First-principles data

SrRuFeB2 (I-4m2) / PBEsol / atomic volume: 15.2 A^3/atom
Hg2ZnSeTe2 (Imm2), at 4.5 GPa / Stillinger-Weber (force field) / atomic volume: 27.5 A^3/atom
CuHg2ScSe4 (I-4) / SevenNet-l3i5 (machine-learned potential) / atomic volume: 27.8 A^3/atom
WZ InP, -1.5% biaxial strain in the (10-10) plane / Vashishta (force field) / atomic volume: 25.4 A^3/atom; vs expt.: unstrained InP (F-43m): volume = 25.27 Å³/atom (diffraction)
In2GaAsSb2 (I-4m2) / PET-MAD-S 1.6 (machine-learned potential) / atomic volume: 30.7 A^3/atom
3R-MoS2 / SevenNet-0+D3(BJ) (machine-learned potential) / atomic volume: 17.1 A^3/atom; vs expt.: volume = 17.61 Å³/atom (diffraction)
Al3ZnSc3Ge2 (P-62m) / AM05 / atomic volume: 17.3 A^3/atom
Sn2Cu3S2 (R-3m) / HSE06 / atomic volume: 17.9 A^3/atom
CaSrBaSiCl2 (Imm2) / r2SCAN+SOC / atomic volume: 32.2 A^3/atom
Sr4BaN2Se2 (C2/m) / r2SCAN+D3(BJ) / atomic volume: 26.9 A^3/atom
Cd2SiSeS3 (P1) / PET-OMAD-S (machine-learned potential) / atomic volume: 23.2 A^3/atom
Ga4N3P (P-43m) / r2SCAN+D3(BJ)-ATM / atomic volume: 13.3 A^3/atom
PdSeO4 (C2/c), +1.2% uniaxial strain along [100] / PBEsol / atomic volume: 15.8 A^3/atom
Sn2Sc6C (Fm-3m) / r2SCAN / atomic volume: 20.6 A^3/atom
Rh2Re (Cmcm), at 7.5 GPa / PBEsol / atomic volume: 13.4 A^3/atom
CdPd3 (R-3m) / PET-MAD-S 1.6 (machine-learned potential) / atomic volume: 15.8 A^3/atom
NbRb2CsSe3Te (Cm), +2% uniaxial strain along [010] / AM05 / atomic volume: 40.6 A^3/atom
W8NbMo (P-1) / HSE12s+SOC / atomic volume: 15.9 A^3/atom
Fe2BC (Amm2) / HSE06 / atomic volume: 8.8 A^3/atom
CsIF6 (R-3), +2% biaxial strain in the (10-10) plane / r2SCAN / atomic volume: 19.6 A^3/atom
PbSnS2 (P-3m1) / LDA / atomic volume: 24.3 A^3/atom
Bi2Se3 (P-3m1) / optB88-vdW / atomic volume: 30.9 A^3/atom; vs expt.: Bi2Se3 (R-3m): volume = 28.38 Å³/atom (diffraction)
TaHf3O (Pm-3m), +4.5% uniaxial strain along [110] / LDA / atomic volume: 16.7 A^3/atom
NaBiSn2O6 (Imm2) / SCAN+rVV10 / atomic volume: 12.7 A^3/atom
TiZr2HfN4 (Pmm2) / SevenNet-l3i5 (machine-learned potential) / atomic volume: 11.5 A^3/atom
InHg2AgTe2Se2 (Fmm2) / r2SCAN / atomic volume: 31.7 A^3/atom
GaAl2N2P (Cm) / SevenNet-l3i5 (machine-learned potential) / atomic volume: 13.6 A^3/atom
ordered GaAs0.8Sb0.2 (Imm2) / r2SCAN / atomic volume: 23.9 A^3/atom
CoPtIrTi (Pmmm) / PET-OMat-S (machine-learned potential) / atomic volume: 13.8 A^3/atom
D03 Fe3Ge, +3% biaxial strain in the (110) plane / PBEsol / atomic volume: 11.6 A^3/atom; vs expt.: unstrained Fe3Ge (P63/mmc): volume = 12.21 Å³/atom (diffraction)
VF5 (Cc), at 0.5 GPa / rVV10 (remark: doubtful: two programs disagree under rVV10) / atomic volume: 13.6 A^3/atom; vs expt.: VF5 (Pnma) at ambient pressure: volume = 14.16 Å³/atom (diffraction)
Pb2HfGeO8 (Cmm2) / optPBE-vdW / atomic volume: 12.9 A^3/atom